DFT results

CuSbOTe in Pbcm was studied in r2SCAN, where its calculated bandgap equals 0.0 eV.
Ca3La2PuN6 in #12 was studied in HSE06, where its calculated bandgap equals 1.7 eV.
Within HSE06, Pb2RuO5 in #107 is found to have a calculated bandgap of 2.1 eV.
Gd2Ni2O5 in P4/mmm was studied in HSE06, where its calculated bandgap equals 2.0 eV.
Th4AmO10 in #139 was studied in HSE06, where its calculated bandgap equals 1.6 eV.
Within HSE06, La3CoGe2 in Pnma is found to have a calculated bandgap of 0.0 eV.
Within r2SCAN, MnAuSe4 in #10 is found to have a calculated bandgap of 0.0 eV.
K2NiBr5 in P4/mmm was studied in HSE06, where its calculated bandgap equals 0.0 eV.
TiVMo4 in #123 was studied in r2SCAN, where its calculated bandgap equals 0.0 eV.
Within HSE06, Na5Ca2Al(PO4)4 in #9 is found to have a calculated bandgap of 6.6 eV.
InAl3As4 in #215 was studied in HSE06, where its calculated bandgap equals 2.2 eV.
Within r2SCAN, HfCuZn in #189 is found to have a calculated bandgap of 0.0 eV.
Within HSE06, AgZnF3 in #167 is found to have a calculated bandgap of 3.7 eV.
Within HSE06, AgBiSe2 in #43 is found to have a calculated bandgap of 0.8 eV. Measurements on AgBiSe2 (P-3m1) find a band gap of 0.6 eV (at an unstated temperature).
KBeUS4 in P21/m was studied in HSE06, where its calculated bandgap equals 0.9 eV.
Sc2Br3Cl in #12 was studied in HSE06, where its calculated bandgap equals 0.8 eV.
K2CeErSe4 in P2/m was studied in HSE06 (remark: 4f levels left out), where its calculated bandgap equals 2.8 eV.
Ba3P2O2S6 in P-3m1 was studied in GW (G0W0@r²SCAN), where its calculated bandgap equals 4.0 eV.
Within HSE06, SrLaMnTaO6 in #7 is found to have a calculated bandgap of 4.1 eV.
Within r2SCAN, Dy2CF2 in #164 (remark: 4f levels left out) is found to have a calculated bandgap of 1.4 eV.
Sr2FeAlO6 in #123 was studied in HSE06, where its calculated bandgap equals 0.0 eV.
Within HSE06, C12H16N2O4S2 in P21 is found to have a calculated bandgap of 3.6 eV.
Within r²SCAN+U+rVV10, LiNi3Cl8 in #12 is found to have a calculated bandgap of 0.0 eV.
MgPtCu4 in #216 was studied in r2SCAN, where its calculated bandgap equals 0.0 eV.